Calculated properties

At the r²SCAN level, the (01-12) surface of Cr3N2 (space group R-3c) (ending in Cr over N) shows an out-of-plane displacement of outer chromium atoms (positive away from the slab centre) of -0.10 Å. According to r²SCAN, the (111) face of cubic Mn2CoAl (space group No. 216) (terminated by half a plane of Mn, with Al beneath and, on the other side, terminated by half a plane of Mn, with Mn and Co beneath) has an averaged surface energy E_surf of 2.42 J/m2 and an azimuthally averaged mean surface stress (tensile > 0) of 1.8 N/m. According to r2SCAN with HSE06 band edges, a lanthanum-on-calcium substitution in orthorhombic Ba3CaSi2 (space group No. 72) (in the growth environment that most promotes this defect) (remark: further charges may be stable) has a charge-state +1 formation energy (EF at the VB maximum) of -0.27 eV and a charge-state 0 formation energy (EF at the VB maximum) of 0.07 eV. According to HSE06, Al on Si's site next to B on Si's site in α-quartz SiO2 (space group P3221) (remark: the host may rearrange around Al_Si–B_Si(0)) has a complex binding energy for neutral defects (energy cost of separating the pair) of 1.30 eV. According to HSE06, a nitrogen-on-oxygen substitution in monoclinic wolframite scandium niobate (at (x, y, z) = (0.28, 0.39, 0.06), Wyckoff 4g) (remark: further charges may be stable) has a 0–0 transition energy for electron capture starting from charge state 0 of 3.14 eV, a dFC (electron capture, initial charge state 0) of 1.36 eV, a mean phonon energy ħω for electron capture at q = 0 of 61 meV, a lower limit on the Huang–Rhys factor for electron capture by a center of charge 0 of 22.1, a classical barrier for nonradiative electron capture in the 0 charge state of 0.59 eV and a peak emission energy Eem for electron capture at charge 0 (if radiative) of 1.79 eV. At the RPA+ on r2SCAN's orbitals level, the aluminum–vacancy pair moving on the germanium sublattice in rutile germanium dioxide (q = -5) (remark: The guest and the vacancy have formal charges of one sign, so they may repel, and be kept together only by the definition; this method missed its lab check) shows a migration energy Em parallel to [1 -1 0] of 2.69 eV. According to r²SCAN, Sn as a dilute alloying solute in tetragonal NiPt3 (space group No. 123) (remark: it replaces Pt; with a chemical potential of -0.03 eV for the replaced atom) has a ΔH_sol (elemental solute reference) of -1.00 eV. According to r²SCAN, a random solid solution of Ta5Si1.5Ga1.5 (space group No. 140) has an average first-neighbour Ta–Si interatomic distance of 2.68 Å, an average first-neighbour Ta–Ga interatomic distance of 2.71 Å, an average NN distance d(Si–Si) of 2.42 Å, an average first-neighbour Si–Ga interatomic distance of 2.44 Å and an average NN distance d(Ga–Ga) of 2.46 Å. According to r2SCAN with HSE06 band edges, Sr on Ag's site in Ag2CdSiSe2S2 (space group C2) has a (+1/0) charge transition level above the VBM of 1.69 eV and a (+1/0) charge transition level below the CBM of 0.03 eV. At the HSE06 level, a carbon-on-oxygen substitution in paratellurite (tellurium dioxide) shows a (+4/+2) charge transition level above the VBM of 1.36 eV and a (+4/+2) charge transition level below the CBM of 2.79 eV. At the r²SCAN level, the (112) face of tetragonal MnFeAl2 (space group No. 139) (MnFeAl2-terminated, with MnFeAl2 beneath) shows a local magnetic moment of the topmost Fe atoms of 2.68 μB and a local magnetic moment of the topmost Mn atoms of 3.73 μB. According to HSE06, a nitrogen-on-oxygen substitution adjacent to interstitial lithium in wurtzite zinc oxide (remark: N_O–Li_i(+4) may not be converged; the host may rearrange around N_O(+3)) has a complex binding energy for Fermi level at the valence band maximum (energy cost of separating the pair) of -1.14 eV. At the r²SCAN level, the (010) surface of alpha-AgF2 (space group Pbca) (ending in F over Ag) shows a computed surface bandgap Eg of 0.74 eV. According to r²SCAN, the (10-10) surface of hexagonal BaTiO3 (space group P63/mmc) (ending in 2 O over Ba2Ti2O2, from the bulk band edges) has an ionisation energy of 4.85 eV. At the r2SCAN with HSE06 band edges level, interstitial hydrogen in scheelite-type potassium periodate shows a ZPL (h⁺ capture at q = 0) of 2.79 eV, an E_rel (h⁺ capture at q = 0) of 1.61 eV, a mean energy of the phonons coupled to hole capture by a centre of charge 0 of 40 meV, a lower bound to the Huang-Rhys S factor for hole capture at a centre in charge state 0 of 40.6, a classical activation energy for non-radiative capture of a hole by the defect with charge 0 of 0.22 eV and an emission maximum assuming radiative hole capture by a center of charge 0 of 1.18 eV. At the r²SCAN level, the (10-10) surface of Cr2N (space group P-31m) (ending in Cr2N over Cr2N and Cr2N) shows an E_surf of 2.25 J/m2. At the r2SCAN+rVV10 level, tetragonal Ag2ZnSiTe4 (space group No. 82) shows a computed min. direct gap (incl. SOC) of 0.92 eV. At the r2SCAN+rVV10 level, an electron trapped by its own lattice distortion in CuPt-ordered In2AsP (space group No. 160) (remark: no self-trapped carrier was found) shows a self-trapping energy EST of 0.00 eV. At the r²SCAN level, the Co–N exchange defect in cubic CoN (cobalt mononitride) (space group No. 216) (charge: 0) shows an energy required to interchange two atoms on nearby lattice sites of 5.04 eV. At the r²SCAN level, an oxygen-on-phosphorus substitution adjacent to a silicon-on-indium substitution in cubic indium phosphide (space group No. 216) shows a (+2/0) charge transition level above the VBM of 0.46 eV. According to r²SCAN, Sn as a dilute alloying solute in tetragonal IrO2 (iridium oxide) (space group No. 136) (remark: it replaces Ir; with a chemical potential of -0.65 eV for the replaced atom) has a ΔH_sol (elemental solute reference) of -2.75 eV. According to r²SCAN, Si as a dilute alloying solute in trigonal Hf6CO (space group No. 163) (remark: it replaces O) has a solution energy E_sol at solute saturation of 3.00 eV and a volume change of 17.4 Å³ per solute atom. At the HSE06 level, an aluminum-on-silicon substitution adjacent to a nitrogen-on-carbon substitution in 4H-silicon carbide (space group No. 186) shows a complex binding energy for Fermi level at the valence band maximum (energy cost of separating the pair) of 0.89 eV, a complex binding energy for Fermi level in the middle of the gap (energy cost of separating the pair) of 1.06 eV, a complex binding energy for Fermi level at the conduction band minimum (energy cost of separating the pair) of 1.06 eV and a complex binding energy for neutral defects (energy cost of separating the pair) of 4.03 eV. At the r²SCAN level, the Na–Pd exchange defect in orthorhombic Na2PdS2 (space group No. 36) (charge: 0) shows an energy required to interchange two atoms on nearby lattice sites of 2.04 eV. At the r²SCAN level, a neutral vacant zinc site in tetragonal Sr2Pt3ZnSi4 (space group No. 115) (zinc-rich environment) shows an E_f (unrelaxed) of 1.25 eV and a variation of the total magnetic moment of 0.0 μB. According to r²SCAN, the (110) face of cubic EuTl3 (space group No. 221) (terminated by half a plane of Tl, with EuTl beneath) has an E_surf of 0.65 J/m2. At the r²SCAN level, the (100) face of cubic SrPdSi (space group No. 198) (Si-terminated, with Sr beneath) shows an E_vac − EF of 3.38 eV. According to r2SCAN+rVV10 with HSE06 band edges, a vacant actinium site in monoclinic Cs2Ac2ZrSe6 (space group No. 12) (in the growth environment that most promotes this defect) (remark: further charges may be stable) has a charge-state -3 formation energy (EF at the VB maximum) of 6.33 eV. According to r²SCAN, the (10-11) face of rhombohedral GaAlO2 (space group No. 166) (terminated by half a plane of Ga, with O beneath) has an E_surf of 1.64 J/m2. According to r²SCAN, the (101) face of tetragonal FeIr3 (space group No. 139) (terminated by half a plane of Fe, with Ir beneath) has an E_vac − EF of 4.62 eV. At the r2SCAN+rVV10 level, monoclinic germanium arsenide shows a computed band gap Eg of 0.65 eV. When it is measured, the band gap is 0.8 eV (monoclinic layered, single crystal, 77 K, scanning tunnelling spectroscopy). According to r²SCAN, Ge and Ir on each other's sites in Ir3Ge7 (space group Im-3m) (charge: 0) has an energy required to interchange two atoms on nearby lattice sites of 3.03 eV.